Calculated properties

With HSE06, we obtain for Ti2VCu (P42/mmc) (on the lattice of Ti2VAu) (remark: without LO-TO splitting) a highest Γ-point phonon frequency of 337 cm-1.
Calculations on ordered Cs0.5Na0.5CdSb (P-3m1) with r2SCAN (remark: without LO-TO splitting) yield a highest Γ-point phonon frequency of 166 cm-1.
With PBEsol, we obtain for MgZrO3 (R3c) (remark: without LO-TO splitting) a highest Γ-point phonon frequency of 730 cm-1.
Calculations on Li2PtO3 (C2/m) (+2.25% [100] uniaxial strain, lateral dimensions fixed) with PBEsol (remark: without LO-TO splitting) yield a highest Γ-point phonon frequency of 586 cm-1.
With PBEsol, we obtain for ordered Hg0.5Cd0.5Se0.75Te0.25 (Pm) ((100) plane strained biaxially by +0.75%) (remark: without LO-TO splitting) a highest Γ-point phonon frequency of 184 cm-1.
Calculations on ScInAlN3 (P3m1) with PBEsol (remark: without LO-TO splitting) yield a highest Γ-point phonon frequency of 662 cm-1.
With PBEsol, we obtain for CdSnS2 (P4/mmm) (remark: without LO-TO splitting) a highest Γ-point phonon frequency of 202 cm-1.
With r2SCAN+D3(BJ), we obtain for ScAlF6 (Fm-3m) (remark: without LO-TO splitting) a highest Γ-point phonon frequency of 691 cm-1.
With PBEsol, we obtain for TaWCr2 (Fm-3m) (remark: without LO-TO splitting) a highest Γ-point phonon frequency of 287 cm-1.
With r2SCAN, we obtain for half-Heusler ScPdSb (F-43m) (remark: without LO-TO splitting) a highest Γ-point phonon frequency of 214 cm-1.
With HSE06, we obtain for ScPdCoIn (F-43m) (remark: without LO-TO splitting) a highest Γ-point phonon frequency of 233 cm-1.
Calculations on LuZrTi2P2 (I4mm) ((001) plane strained biaxially by +0.75%) with MACE-MPA-0 (machine-learned potential) (remark: without LO-TO splitting) yield a highest Γ-point phonon frequency of 323 cm-1.
With PBEsol, we obtain for LaGa2AlSb4 (C2/m) (remark: without LO-TO splitting) a highest Γ-point phonon frequency of 193 cm-1.
Calculations on gamma-Sn3N4 with r2SCAN (remark: without LO-TO splitting) yield a highest Γ-point phonon frequency of 740 cm-1.
Calculations on ZnO (P3m1) ((0001)-plane biaxial strain: +2.4%, cell clamped out of plane) with Tersoff (force field) (remark: without LO-TO splitting) yield a highest Γ-point phonon frequency of 624 cm-1. Experiment gives ZnO (P63mc) a highest zone-centre phonon of 552 cm⁻¹ (the silent B1 mode, at 10 K, by inelastic neutron scattering, on a single crystal).
Calculations on K2BaTa2O7 (I4/mmm) (P = 16 GPa) with MACE-MPA-0 (machine-learned potential) (remark: without LO-TO splitting) yield a highest Γ-point phonon frequency of 874 cm-1.
With rigid-ion Morse (force field), we obtain for NiSiO3 (R-3) (-0.75% uniaxial strain along [0001]) (remark: without LO-TO splitting) a highest Γ-point phonon frequency of 932 cm-1.
Calculations on ScPdSi (P63/mmc) with PET-MAD-S 1.6 (machine-learned potential) (remark: without LO-TO splitting) yield a highest Γ-point phonon frequency of 351 cm-1.
Calculations on Cs2NaNbSe4 (I-42m) with r2SCAN (remark: without LO-TO splitting) yield a highest Γ-point phonon frequency of 312 cm-1.
Calculations on YSO (Cmce) with HSE06 (remark: without LO-TO splitting) yield a highest Γ-point phonon frequency of 578 cm-1.
With PBEsol, we obtain for Ba2BiSbO6 (C2/m) (+3% uniaxial strain along [100], other dimensions held) (remark: without LO-TO splitting) a highest Γ-point phonon frequency of 632 cm-1.
Calculations on TiMo2TaSi4 (Pmm2) with PET-OMAD-S (machine-learned potential) (remark: without LO-TO splitting) yield a highest Γ-point phonon frequency of 430 cm-1.
Calculations on Ba2Mg (I4/mmm) with HSE06 (remark: without LO-TO splitting) yield a highest Γ-point phonon frequency of 152 cm-1.
With PBEsol, we obtain for ordered Cd0.5Hg0.5S0.875Se0.125 (P3m1) (remark: without LO-TO splitting) a highest Γ-point phonon frequency of 288 cm-1.
With PBEsol, we obtain for W8NbMo (P-1) ((001)-plane biaxial strain: -4.5%, cell clamped out of plane) (remark: without LO-TO splitting) a highest Γ-point phonon frequency of 311 cm-1.
Calculations on Cu2CaSnSe3S (Cm) with PET-OMat-S (machine-learned potential) (remark: without LO-TO splitting) yield a highest Γ-point phonon frequency of 307 cm-1.
With PBEsol, we obtain for CaIr2C2 (Fddd) (remark: without LO-TO splitting) a highest Γ-point phonon frequency of 796 cm-1.
With PET-OMAD-S (machine-learned potential), we obtain for Hf3TiCN3 (Pmmm) (remark: without LO-TO splitting) a highest Γ-point phonon frequency of 651 cm-1.
With r2SCAN, we obtain for Li2TlAsCl6 (R-3) (remark: without LO-TO splitting) a highest Γ-point phonon frequency of 318 cm-1.
Calculations on RbTaF3 (Pm-3m) ((001) plane strained biaxially by -1.5%) with PBEsol (remark: without LO-TO splitting) yield a highest Γ-point phonon frequency of 475 cm-1.
Calculations on BeHgZnSe3 (Imm2) (lattice fixed to that of BeHgZnS3) with PET-OMat-S (machine-learned potential) (remark: without LO-TO splitting) yield a highest Γ-point phonon frequency of 549 cm-1.
Calculations on Ba2MnO3 (Immm) with HSE06 (remark: without LO-TO splitting) yield a highest Γ-point phonon frequency of 481 cm-1.